DFT results

## TiWO₅ in Amm2, uniaxial [001] strain of +3%
PBEsol results
density of states within about 0.2 eV of the Fermi level: 0.089 states/eV per atom

## Ga₂PAs in R3m
PBEsol results
calculated band gap: 0.9 eV
experiment: Ga2PAs (alloy, F-43m): band gap 2.0 eV (300 K)

## CuZnF4 in Cmmm
SevenNet-0 (machine-learned potential) results
lowest optical phonon at the zone centre (negative if imaginary): -52.92 cm⁻¹

## KNaCr₂Se₄ in C2/m, ferromagnetic configuration
vdW-DF-cx results
largest spin moment on one atom: 3.228 μB

## TiMo₃Se₄Te₄ in P3m1, +1% isotropic strain within the (0001) plane
PBE+D3(BJ) results
density of states within about 0.4 eV of the Fermi level: 0.325 states/eV per atom
energy relative to the unstrained cell: 1.957 meV/atom
mean in-plane stress, positive in tension: 1.532 GPa

## Ta₃Fe₃S₈ in R3̄m
MACE-MPA-0 (machine-learned potential) results
volume: 18 Å³/atom

## Y₃Sc₂InSb₆ in P3m1
r²SCAN results
formation energy: -1.0 eV/atom

## Cs2RbYF6 in Fm-3m
PET-MAD-S 1.6 (machine-learned potential) results
remark: without LO-TO splitting
highest zone-center phonon: 488 cm-1